When defect chalcopyrite ZnGa$_{2}$Te$_{4}$ is calculated with r2SCAN+rVV10, the shear elastic modulus is 23 GPa and the Young's modulus E is 57 GPa.
We ran r²SCAN on orthorhombic ScZr$_{2}$N$_{3}$ (Immm) and found that its relative spread of the superconducting gap Δ$_{k}$ across the Fermi surface in r2SCAN is 46 %, its coherence length ξ of the defect-free superconductor calculated with the r2SCAN functional is 281 nm, its defect-free London length λ$_{L}$ with the r2SCAN functional is 35 nm, its r2SCAN-calculated λ × mean-squared phonon energy is 995 meV² and its logarithmic average phonon frequency ω$_{log}$ in r2SCAN is 36.7 meV.
We ran HSE on rhombohedral NaY$_{2}$RuIrH$_{12}$ (R3m) and found that its theoretical minimum direct energy gap is 3.71 eV.
We ran HSE on orthorhombic ZrSn$_{3}$O$_{8}$ (Pmmm) (temperature: 300) and found that its c-axis lattice thermal conductivity at 300 K from the Boltzmann transport equation with HSE06 is 44.51 W/(m·K).
When orthorhombic Sr$_{2}$PbTi$_{4}$SnO$_{12}$ (Pmm2) is calculated with r²SCAN, the bulk modulus B$_{0}$ is 73 GPa.
When tetragonal ZnSb$_{2}$O$_{6}$ (P4$_{2}$/mnm) is calculated with HSE, the theoretical minimum direct energy gap is 2.77 eV. Experiment gives it a band gap of 3.31 eV (single crystal, 295 K, UV-vis absorption edge).
When tetragonal LaInTe (P4/nmm) is calculated with r2SCAN+rVV10, the ΔH$_{f}$ is -1.17 eV/atom.
We ran G₀W₀@r2SCAN on PtZn4 (P213) and found that its excited-electron lifetime at 2 eV from one-shot GW is 15.0 fs, its inelastic mean free path of electrons at 2 eV from one-shot GW is 9.1 nm, its inelastic mean free path of electrons at 5 eV from one-shot GW is 2.4 nm, its τ$_{h}$ at 2 eV (G₀W₀) is 10.6 fs and its inelastic mean free path (IMFP) of 2 eV holes from G₀W₀ is 4.0 nm.
We ran r²SCAN on trigonal MgHf$_{2}$RhPd$_{2}$Sb$_{3}$ (P3m1) and found that its net magnetization is 0.00 μB/atom.
We ran Boltzmann equation in r2SCAN+rVV10 on tetragonal ZnCo$_{2}$S$_{3}$ (I$\bar{4}$m2) (temperature: 300) and found that its ⟨Γ/ω⟩ (phonon BTE, r2SCAN, 300 K) is 1.00 % and its ratio of coherence conductivity κ$_{c}$ to total lattice thermal conductivity κ$_{L}$ at 300 K (BTE with the r2SCAN functional) is 0.43 %.
When orthorhombic ZnGaON (Pmc2$_{1}$) is calculated with r²SCAN, the ΔH$_{f}$ is -1.11 eV/atom.
When tetradymite-type Sb$_{2}$Te$_{2}$Se is calculated with r2SCAN+rVV10 (remark: without spin-orbit coupling), the theoretical band gap is 0.19 eV. Experiment gives it a band gap of 0.34 eV (296 K, optical transmission).
When orthorhombic Si$_{2}$Te (Cmcm) is calculated with r2SCAN+rVV10, the ΔH$_{f}$ is 0.00 eV/atom.
We ran r²SCAN on TaON (Pmn21) and found that its net magnetization is 0.00 μB/atom.
We ran r²SCAN on tetragonal GaAl$_{4}$ (I4/mmm) and found that its mean atomic volume is 16.1 Å³/atom.
When orthorhombic PdSeS (P2$_{1}$2$_{1}$2$_{1}$) (temperature: 300, bands: hse06, carriers: electrons, doping: 19) is calculated with strained cells' stresses (r2SCAN+rVV10), the P-wave modulus M as provided to AMSET is 81 GPa.